Computed values

compound & space group & case & method & remark & result & lab value \\
\hline
orthorhombic HfZr$_{2}$PtAu$_{2}$Al$_{3}$ & Amm2, #38 & Cu atom occupying an Au lattice site (Cu$_{\mathrm{Au}}$), 1 out of 8 & PBEsol & - & mean density of states in a window of roughly ±0.4 eV centred on E$_{F}$ 0.442 states/eV per atom & - \\
cubic Sr$_{2}$PdAg (1 1 0) & Fm-3m, #225 & 10.6 Å thick & rev-vdW-DF2 & - & mean density of states in a window of roughly ±0.2 eV centred on E$_{F}$ 0.494 states/eV per atom & - \\
M-type gadolinium tantalate & C2/c, #15 & - & CHGNet 0.3.0 (machine-learned potential) & - & volume per atom 13.0 A^3/atom & GdTaO4 (P2/c): volume 12.61 Å³/atom (diffraction) \\
Y3RuAl3Sn2 & P31m & neutral Sn vacancy, 27-atom cell, from the pure elements & PBEsol & - & E$_{form}$ 2.49 eV & - \\
trigonal MgYCuP$_{2}$ (11-20) & P3m1, #156 & 4.0 Å thick & r2SCAN & - & E$_{vac}$ − E$_{CBM}$ 2.72 eV & - \\
tetragonal Ag$_{2}$InBSe$_{4}$ & I-4, #82 & Ga atom occupying an In lattice site (Ga$_{\mathrm{In}}$), 1 out of 4 & HSE06 & - & theoretical max. energy gap near E$_{F}$ 1.606 eV; theoretical ε(lowest unoccupied) − ε(highest occupied) 1.606 eV & - \\
Sn3Ge4C & P3m1 & (11-20) surface, 6.1 Å film & r2SCAN & - & E$_{surf}$ 0.54 J m-2 & - \\
tetragonal MoCuAl$_{4}$ (1 0 1) & P4/mmm, #123 & 16.9 Å thick & vdW-DF3-opt1 & - & mean density of states in a window of roughly ±0.2 eV centred on E$_{F}$ 0.590 states/eV per atom & - \\
AgCdAlTe3 & Cm & Ga substituting for Cd, 1 in 6 & LDA & doubtful: it includes the strain energy of another functional's geometry & substitution energy E$_{sub}$ 0.91 eV & - \\
PdCu2Sn4 & R-3m & (10-11) surface, 11.0 Å film & r2SCAN & - & E$_{surf}$ 0.70 J m-2 & - \\
tetragonal CuZn$_{8}$ & I4/mmm, #139 & Mg atom occupying a Zn lattice site (Mg$_{\mathrm{Zn}}$) (next to 2 Cu and 10 Zn), 1 out of 24 & HSE06 & - & substitution energy E$_{sub}$ -0.10 eV & - \\
monoclinic TaMo (1 0 0) & C2/m, #12 & 11.9 Å thick & HSE06 & doubtful: it includes the strain energy of another functional's geometry & E$_{surf}$ 3.21 J m-2 & - \\
Hf3Zr2CN4 & I4/mmm & - & PBEsol & - & E$_{form}$ -1.74 eV/atom & - \\
orthorhombic Au$_{5}$Ag$_{2}$Al (1 0 0) & Pbam, #55 & 11.2 Å thick & r2SCAN & doubtful: it includes the strain energy of another functional's geometry & E$_{surf}$ 0.98 J m-2 & - \\
monoclinic Mg$_{3}$AlCd$_{17}$Te$_{21}$ & Cm, #8 & - & r2SCAN & - & a-axis lattice constant 8.005 angstrom; length of lattice vector b 13.96 angstrom; c-axis lattice parameter 26.47 angstrom & - \\
tetragonal Rh$_{5}$NiS$_{8}$ & I-4m2, #119 & neutral Ni-on-S antisite (Ni$_{\mathrm{S}}$) (next to 1 Ni and 3 Rh), supercell of 28 atoms & r2SCAN & - & mean density of states in a window of roughly ±0.4 eV centred on E$_{F}$ 0.655 states/eV per atom & - \\
rhombohedral RuPt$_{2}$Al$_{4}$ (11-20) & R-3m, #166 & 10.5 Å thick & HSE12s+SOC & - & theoretical band-gap energy 0.00 eV & - \\
hexagonal ScGaO$_{3}$ (10-10) & P6$_{3}$/mmc, #194 & 5.7 Å thick & PBEsol & - & ⟨d$_{NN}$⟩ 1.939 angstrom; slab thickness between the outermost nuclei 4.319 angstrom; minimum atomic pair distance r$_{min}$ 1.890 angstrom & - \\
orthorhombic Ti$_{3}$ZnAl (0 0 1) & Cmcm, #63 & 7.8 Å thick & vdW-DF-cx & doubtful: it includes the strain energy of another functional's geometry & E$_{surf}$ 2.05 J m-2 & - \\
tetragonal HfSe (1 0 0) & I4$_{1}$md, #109 & 7.0 Å thick & TASK & - & electron work function 3.88 eV & - \\
tetragonal CaPd$_{2}$Ag$_{4}$ & I4/mmm, #139 & neutral Ag-on-Pd antisite (Ag$_{\mathrm{Pd}}$), 28-atom host supercell, chemical potentials taken from the elemental phases & optPBE-vdW & - & E$_{form}$ 0.26 eV & - \\
Rh4Co & I4/m & (110) surface, 8.3 Å film & r2SCAN & - & electron work function 4.47 eV & - \\
tetragonal Sr$_{2}$NbO$_{4}$ & I4/mmm, #139 & - & PBEsol & - & mean density of states in a window of roughly ±0.4 eV centred on E$_{F}$ 0.354 states/eV per atom & - \\
trigonal Y$_{3}$Ag$_{2}$Al (10-10) & P-3m1, #164 & 13.1 Å thick & r2SCAN & - & E$_{surf}$ 1.18 J m-2 & - \\